beta-CuI in P3̄m1, 2D sheet, number of layers: 3; HSE06+D3; theoretical lowest direct bandgap: 3.076 eV; vs lab value: bulk CuI (F-43m): band gap 3.12 eV
Ba₃Fe₂BiO₉ in P3̄m1, neutral missing Fe atom, supercell of 30 atoms; HSEsol; total spin moment ms of the cell: 10 Bohr magnetons; maximum local spin moment: 3.711 Bohr magnetons